MnAl5 [P-62m], +1% biaxial strain in the (0001) plane by vdW-DF3-opt1 => calculated E_gap 0.00 eV
MgCdHgZnTe4 [Pm] by evGW@r²SCAN => calculated E_gap 1.76 eV
ordered Mg0.5Zn0.5Ge0.5Si0.5P2 [I-4] by r²SCAN+D3(BJ)-ATM => calculated E_gap 1.57 eV
ScSbO3 [C2/m] by optB86b-vdW => calculated E_gap 2.34 eV
CdZnMg4O6 [C2/m] by DD-RSH-CAM => calculated E_gap 5.57 eV
Ca2YCu3 [P4/mmm] by HISS => calculated E_gap 0.00 eV
Pt2Mo [Immm], -1% axial strain in the [010] direction by HSEsol+SOC => calculated E_gap 0.00 eV
NiRuBaGe2 [I-4m2] by HSE06 => calculated E_gap 0.00 eV
NaKTe [P-62m] by PBEsol+D3 => calculated E_gap 1.11 eV
La2Ga2AlAs5 [I-4m2], on the lattice of In2Ga2AlAs5 by HISS => calculated E_gap 0.84 eV
zinc-blende ZnS, -1% (110) biaxial strain by evGW0@r²SCAN => calculated E_gap 3.77 eV; vs expt.: unstrained ZnS (β, F-43m): band gap 3.54 eV (300 K)
HgN2 [C2/m] by HSE06 => calculated E_gap 1.01 eV
PbCdCu2S2Te2 [Fmm2], under 2 GPa pressure by HSE12s => calculated E_gap 0.00 eV
Li3Ti3Ir3SnSi2 [Imm2] by LDA (VWN) => calculated E_gap 0.94 eV
TiSiO4 [I4_1/a] by HSE06 => calculated E_gap 4.16 eV
In3Tl2P3S3 [Pm] by r²SCAN+SOC => calculated E_gap 0.66 eV
Cu2Ag [Immm] by HSE06 => calculated E_gap 0.00 eV
V2HgO6 [C2/m] by RS-DDH => calculated E_gap 4.25 eV
Rb2MgCl4 [I4/mmm] by HSE06 => calculated E_gap 6.24 eV
AgCuZr4 [P4/mmm] by HSE06 => calculated E_gap 0.00 eV
rock-salt ZrN [Fm-3m] by HSE12s => calculated E_gap 0.00 eV; vs expt.: band gap 0 eV (NaCl type, a metal, no gap)
GaNi4Ti [Cmmm] by HSE06 => calculated E_gap 0.00 eV
CaAl2Si2-type Cd2BaAs2, under 0.5 GPa pressure by LAK => calculated E_gap 0.91 eV; vs expt.: Cd2BaAs2 (P-3m1) at ambient pressure: band gap 0.73 eV (powder, photoluminescence)
Zn2GeO4 [Imma], on the lattice of Zn2SiO4 by HSE06 => calculated E_gap 3.21 eV; vs expt.: unstrained Zn2GeO4 (R-3): band gap 4.68 eV